SnTaTe4, atomically thin sheet by GGA-PBE → near-Fermi-level density of states (DOS, window half-width ≈ 0.2 eV) 0.323 states/eV per atom
19H-CSi, -0.5% biaxial strain in the (10-10) plane by HSE06@PBE → calculated minimum direct band gap 4.146 eV; vs observed: unstrained CSi (3C, F-43m): smallest direct gap = 6.0 eV (298 K)
tetragonal NbO6RuSr2 (space group P4/mcc, tetragonal) by HSE06 → largest on-site spin moment 0.000 Bohr magnetons
β-N4Si3, +1% biaxial strain in the (10-10) plane by HSE06@PBE → calculated minimum direct band gap 5.819 eV; vs observed: unstrained N4Si3 (γ, spinel, Fd-3m): band gap = 5.05 eV (direct)
orthorhombic ordered AlSb0.25As0.75 (space group Pmm2, orthorhombic) by GFN1-xTB (tight binding) (remark: without LO-TO splitting) → ω_max(Γ) 358 cm^-1
monoclinic BiGeSbTe4 (space group P2, monoclinic), -1.2% biaxial strain in the (001) plane by GGA-PBE → volume per atom 33.5 A^3/atom
rhombohedral ordered Sn0.5Ge0.5O (space group R-3m, rhombohedral) by GGA-PBE → formation energy per atom -0.70 eV/atom
trigonal BTa2 (space group P-3m1, trigonal) by GGA-PBEsol → mass per unit volume 14.43 g/cm3, avg. NN distance rNN 2.239 angstrom, unit cell dimension a 3.147 angstrom, cell length c 5.001 angstrom, mean distance d_avg of the 6 nearest atoms from the B site 2.239 angstrom; vs observed: BTa2 (I4/mcm): density = 15.16 g/cm³ (X-ray)
moncheite (PtTe2) by GGA-PBEsol (remark: doubtful: it includes the strain energy of another functional's geometry) → formation energy per atom -0.42 eV/atom; vs observed: formation enthalpy = -81 kJ/mol (powder, 298.15 K, calorimetry)
HfZr2N3 (space group I4/mmm) by GGA-PBEsol → volume per atom 11.7 A^3/atom
tetragonal BrNPt2 (space group P-4m2, tetragonal), on the lattice of Pt2NI by SCAN → calculated band-gap energy 0.00 eV
tetragonal Pb3PtSe3Te (space group P4/mmm, tetragonal) by r²SCAN → near-Fermi-level density of states (DOS, window half-width ≈ 0.2 eV) 0.330 states/eV per atom
orthorhombic GaNiPd2 (space group Pmm2, orthorhombic) by GGA-PBEsol → volume per atom 13.4 A^3/atom
orthorhombic MgO2Pb (space group Amm2, orthorhombic) by PBE+D3(BJ) → directional harmonic mean hole mass ⟨1/mh*⟩⁻¹ 0.728 mₑ
tetragonal N11Si6Y3 (space group P4bm, tetragonal), -0.5% biaxial strain in the (001) plane by GGA-PBEsol → energy relative to the unstrained structure 0.739 meV/atom, mean in-plane stress σ∥ (positive = tensile) -1.860 GPa
cubic GaNi2Ru (space group Fm-3m, cubic) by GGA-PBEsol → magnetic moment 0.29 Bohr magnetons per atom
triclinic BiO4Sb (space group P-1, triclinic), at 5 GPa by GGA-PBEsol → mass per unit volume 8.442 g/cm3, avg. NN distance rNN 2.021 angstrom, shortest Bi–X distance (X any atom) 2.238 angstrom
monoclinic GeO7SiY2 (space group Cm, monoclinic), -0.5% uniaxial strain along [001] by SevenNet-l3i5+D3(BJ) (machine-learned potential) → volume per atom 13.7 A^3/atom
Ti3Hf (space group P63/mmc) by GGA-PBEsol → near-Fermi-level density of states (DOS, window half-width ≈ 0.2 eV) 1.071 states/eV per atom
LaTiNO2 (space group I212121) by optB88-vdW (remark: doubtful: it includes the strain energy of another functional's geometry) → formation energy per atom -3.03 eV/atom
zinc-blende AlSb by RPBE+D3 → Hill-averaged Poisson ratio 0.262, HV (empirical estimate) 4.509 GPa, vL (polycrystal) 4.717 km s⁻¹, transverse elastic wave velocity in the polycrystal 2.677 km s⁻¹, Debye temperature ΘD from the average sound velocity 286.3 K; vs observed: Poisson's ratio = 0.268 (isotropic average of measured elastic constants), microindentation hardness = 400 kgf/mm² (sphalerite, 50 g load), longitudinal speed of sound = 4.85 km/s (298 K), transverse speed of sound = 2.84 km/s, Debye temperature = 292 K (zincblende, 300 K)
orthorhombic MoNb (space group Cmmm, orthorhombic), at 8 GPa by GGA-PBEsol (remark: without LO-TO splitting) → ω_max(Γ) 271 cm^-1
6H-F3MgRb, +2.4% biaxial strain in the (0001) plane, other dimensions held by PBE0@PBE → calculated band-gap energy 9.69 eV
trigonal MoN2Nb (space group P3m1, trigonal) by MACE-MPA-0 (machine-learned potential) → K0 187 GPa
w-BN (space group P63mc, hexagonal) by r2SCAN+D4 → frequency of the lowest Γ-point optical mode (negative values denote imaginary frequencies) 487.9 cm^-1, average electronic part of the relative permittivity 4.455, orientationally averaged refractive index in the long-wavelength limit 2.111, birefringence (ne − no) 0.038; vs observed: BN (cubic, F-43m): refractive index = 2.12; BN (hexagonal layered (hBN), P63/mmc): size of the birefringence = 0.9 (single crystal, at 250 nm, optically negative, imaging spectroscopic ellipsometry); BN (phase not stated): electronic permittivity = 4.5 (optical dielectric constant)
trigonal Hf3S4Se4Zr (space group P3m1, trigonal), +0.8% biaxial strain in the (0001) plane by PET-OMat-S+D3(BJ) (machine-learned potential) → energy relative to the unstrained structure 1.383 meV/atom, mean in-plane stress σ∥ (positive = tensile) 1.184 GPa
BiSb3Te6, atomically thin sheet, +1% biaxial strain in its plane by RPBE+D3 → me* 0.10 mₑ
tetragonal AlGaN5Sc3 (space group I4mm, tetragonal), -1.5% biaxial strain in the (001) plane by r²SCAN → directional harmonic mean hole mass ⟨1/mh*⟩⁻¹ 0.339 mₑ, energy relative to the unstrained structure 6.696 meV/atom, mean in-plane stress σ∥ (positive = tensile) -6.799 GPa
orthorhombic ordered W0.5Mo0.5O3 (space group Pmm2, orthorhombic), +1.5% uniaxial strain along [001], other dimensions held by HSE06@PBE → calculated band-gap energy 1.84 eV
antifluorite Be2C by r²SCAN → volume per atom 6.8 A^3/atom; vs observed: volume = 6.77 Å³/atom (diffraction)
trigonal Bi2GeSb2Te7 (space group P3m1, trigonal) by rVV10 → unit cell dimension a 4.418 angstrom, cell length c 24.10 angstrom, mass per unit volume 6.635 g/cm3, avg. NN distance rNN 3.095 angstrom
orthorhombic Hf2O8TiZr (space group C222, orthorhombic) by GGA-PBE → unit cell dimension a 5.597 angstrom, lattice parameter b 10.44 angstrom, cell length c 5.605 angstrom, mass per unit volume 6.328 g/cm3, avg. NN distance rNN 2.018 angstrom